DFT results

crystal; symmetry; system; theory; remark; result; experiment
CoCu; P-6m2; -; optB88-vdW; -; magnetic moment per atom 0.8 Bohr magnetons per atom; -
Sc2SeTe2; -; sheet, uniaxial strain of +3% in the sheet plane, transverse to the shortest primitive vector; DFT (PBE); -; "hole eff. mass (directional harmonic avg.) 0.194 m_0; total energy per atom referenced to zero strain 4.818 meV/atom; in-plane uniaxial stress (+ tensile, − compressive) 1.954 N/m"; -
beta-Si3N4; P63/m; at p = 8 GPa; non-SCC DFTB (tight binding); -; lowest q = 0 optical phonon frequency ν_opt (minus sign if imaginary) 120.2 cm-1; -
orthorhombic La3NbO7; Cmcm; ε_[100] = -2.4%, uniaxial; DFT (PBEsol); -; hole eff. mass (directional harmonic avg.) 2.325 m_0; -
orthorhombic Cs2MnTe2; Ibam; uniaxial strain ∥ [010]: -4.5%, transverse dimensions constant; DFT-LDA; -; maximum spin magnetic moment on a single atom 4.672 μ_B; -
Ge3N4; P31c; -; MACE-MPA-0 (machine-learned potential); -; lowest q = 0 optical phonon frequency ν_opt (minus sign if imaginary) 114.0 cm-1; -
CoNiSi2; Pmn21; -; DFT-LDA; -; density of states within about 0.2 eV of the Fermi energy 0.360 states/eV per atom; -
Ta4AlC3 MAX phase; -; under biaxial strain of -2.4% in the (0001) plane; DFT (PBE); -; calculated VBM–CBM gap 0.0 eV; unstrained Ta4AlC3 (β, P63/mmc): band gap = 0 eV (metallic, no gap)
orthorhombic GaN; Fmm2; -; HSE06@PBE; -; calculated lowest direct band-gap energy E_dir 2.876 eV; GaN (P63mc): band gap = 3.34 eV
orthorhombic BaSrZr2O6; Pmm2; -; rigid-ion Morse (force field); doubtful; bulk modulus B0 181 GPa; -
tetragonal Ba2TiSnO6; I4/mmm; cell parameters taken from Sr2TiSnO6; DFT (PBEsol); -; "average nearest-neighbor distance ⟨dNN⟩ 2.115 angstrom; ⟨dNN⟩ (Ba site, 12-fold coordination) 2.806 angstrom"; -
tetragonal AgPbAs; P42/mmc; -; DFT (PBEsol); -; "density 7.886 g/cm³; average nearest-neighbor distance ⟨dNN⟩ 2.622 angstrom; lattice constant a 4.877 angstrom; c 6.905 angstrom; ⟨dNN⟩ (Ag site, 2-fold coordination) 2.438 angstrom"; -